Computed values

As1 Ce1 N1 Sn1 in R-3m was studied in r2SCAN+rVV10, where its computed least direct gap with spin-orbit coupling equals 0.29 eV.
Bi1 O4 Zr1 in P-1 was studied in DFT (r2SCAN), where its computed least direct gap with spin-orbit coupling equals 1.47 eV.
Within r2SCAN+rVV10, Ba3 P4 Sn2 in P21/c is found to have a computed least direct gap with spin-orbit coupling of 1.05 eV.
Hg1 K1 S2 Tl1 in P2/c was studied in r2SCAN+rVV10, where its computed least direct gap with spin-orbit coupling equals 1.58 eV.
Within r2SCAN+rVV10, skippenite (Bi2TeSe2) in R-3m is found to have a computed least direct gap with spin-orbit coupling of 0.07 eV. Experiment gives Bi2TeSe2 (alloy, R-3m) a band gap of 0.25 eV (ARPES at 10-80 K).
O6 Sr2 Ta1 Y1 in I4/m was studied in DFT (r2SCAN), where its computed least direct gap with spin-orbit coupling equals 4.38 eV. When O6 Sr2 Ta1 Y1 (P21/c) is measured, the band gap is 4.7 eV (powder, diffuse reflectance).
Cu3SbSe3 in Pnma was studied in DFT (r2SCAN), where its computed least direct gap with spin-orbit coupling equals 0.86 eV.
Within r2SCAN+rVV10, ordered AgIn0.5Al0.5Te2 in I-4 is found to have a computed least direct gap with spin-orbit coupling of 0.91 eV.
Within r2SCAN+rVV10, Ag1 I2 in P-1 is found to have a computed least direct gap with spin-orbit coupling of 1.01 eV.
O9 Sb3 Y1 in P21/m was studied in DFT (r2SCAN), where its computed least direct gap with spin-orbit coupling equals 2.36 eV.
Ag1 Bi1 P2 S6 in P-1 was studied in r2SCAN+rVV10, where its computed least direct gap with spin-orbit coupling equals 1.26 eV. Experiment gives it a band gap of 1.7 eV (powder, 295 K, diffuse reflectance).
Br2 I4 Pt1 Tl2 in C2/m was studied in r2SCAN+rVV10, where its computed least direct gap with spin-orbit coupling equals 0.70 eV.
Within DFT (r2SCAN), SnGeO4 in I41md is found to have a computed least direct gap with spin-orbit coupling of 1.93 eV.